{"formula": "SrSbAsO6", "sg": "P312", "xc": "HSE06+BSE", "median energy of optical transitions [eV]": 9.409}
{"formula": "TiCu3Al2", "sg": "P63/mmc", "xc": "DFT (r2SCAN)", "near-Fermi-level density of states (DOS, window half-width ≈ 0.4 eV) [states/eV per atom]": 0.439}
{"formula": "AlB3As4", "sg": "R3m", "case": "+3% strain applied along the [1-100] axis", "xc": "hybrid DFT (HSE06)", "calculated direct band gap [eV]": 1.331, "strain energy [meV atom⁻¹]": 9.762, "uniaxial stress (tension positive) [GPa]": 6.566}
{"formula": "C26H12Se8", "sg": "P-1", "case": "cell parameters taken from C26H12S8", "xc": "HSE06+D3(BJ)", "calculated band-gap energy [eV]": 1.87}
{"formula": "Co3N", "sg": "P6322", "case": "+1.6% biaxial strain in the (10-10) plane", "xc": "EV93", "total magnetic moment per atom [μB/atom]": 0.76}
{"formula": "TiV3C3", "sg": "R3m", "case": "-3% (0001) biaxial strain", "xc": "CHGNet 0.3.0 (machine-learned potential)", "strain energy [meV atom⁻¹]": 18.77, "average in-plane stress (σxx + σyy)/2 (tensile > 0) [GPa]": -10.07}
{"formula": "NbPd2Al", "sg": "P4/mmm", "xc": "PET-OMat-S (machine-learned potential)", "volume per atom [Å^3/atom]": 15.4}
{"formula": "C16H10HgN4O2", "sg": "P-1", "xc": "TASK", "harmonic average of the effective mass of holes over crystal directions [mₑ]": 1.848}
{"formula": "MgIn2SiTeSe3", "sg": "Cm", "xc": "AK13", "harmonic average of the effective mass of holes over crystal directions [mₑ]": 0.446, "median energy of optical transitions [eV]": 4.323}
{"formula": "1T-PdTe2", "xc": "hybrid DFT (HSE06)", "volume per atom [Å^3/atom]": 24.4, "expt.": "volume = 23.90 Å³/atom (113 K, diffraction)"}
{"formula": "Ti2W3Ni", "sg": "C2", "case": "at p = 4 GPa", "xc": "v2-sregTM", "calculated band-gap energy [eV]": 0.00}
{"formula": "ScB3N4", "sg": "P-43m", "xc": "PET-MAD-S 1.6 (machine-learned potential)", "speed of sound (longitudinal, polycrystalline) [km s⁻¹]": 10.32, "isotropic aggregate VS [km s⁻¹]": 5.069, "Debye temperature (elastic) [K]": 852.8}